| Crystal | Symmetry | Theory | Volume per atom [Å^3/atom] | observed |
|---|---|---|---|---|
| YNiSi | I41md, no. 109 | GGA-PBEsol | 17.6 | - |
| La12Bi3PdSe8 | C2/m | r2SCAN+rVV10 | 30.1 | - |
| K8Sr8Sn8HCl39 | P1, no. 1 | r2SCAN+rVV10 | 26.5 | - |
| AlV2Se4 | Fd-3m | r2SCAN+rVV10 | 21.1 | - |
| CuZnGeO4 | C2221, no. 20 | HSE06 | 10.3 | - |
| K24Mg3AlI32 | R3m, no. 160 | r2SCAN+rVV10 | 44.3 | - |
| Zn16Sn8Si8BiP31 | P1 | r²SCAN | 21.0 | - |
| SnSe | Imm2, no. 44 | r2SCAN+rVV10 | 27.0 | SnSe (Fm-3m): volume 27.27 Å³/atom (diffraction) |
| Dy3CdO2(BH4)2Br3F2 | P3 | r2SCAN+rVV10 | 13.2 | - |
| Na2SiO3 | Cc, no. 9 | r²SCAN | 12.4 | Na2SiO3 (Cmc21): volume 12.58 Å³/atom (diffraction) |
| Zr3Au2N2 | R-3m | r²SCAN | 15.6 | - |
| ZnAlAsS | R3m | HSE06 | 21.5 | - |
| Al6O | P3m1, no. 156 | r2SCAN+rVV10 | 14.3 | - |
| Mn7Ge4 | Cm | r²SCAN | 15.1 | - |
| Fe7Co12Si5 | C2/m | r²SCAN | 11.1 | - |
| In2Al2C | R-3m | r²SCAN | 16.5 | - |
| KBa12Ir4 | Im-3 | r2SCAN+rVV10 | 47.2 | - |
| YHfTaO6 | Pna21, no. 33 | HSE06 | 12.4 | - |
| Cs2Li2WAs2Se2 | P2/c, no. 13 | r²SCAN | 30.9 | - |
| 2H-NbSe2 | - | r2SCAN+rVV10 | 22.6 | volume 21.44 Å³/atom (diffraction) |
| Sc2SnS4 | C2/m | r2SCAN+rVV10 | 23.0 | - |
| Al12Hf35N25 | Amm2 | r²SCAN | 13.7 | - |
| PtRh2S4 | C2/m, no. 12 | r2SCAN+rVV10 | 16.3 | - |
| SrGd7Sc8HO15 | Cm, no. 8 | HSE06 | 17.6 | - |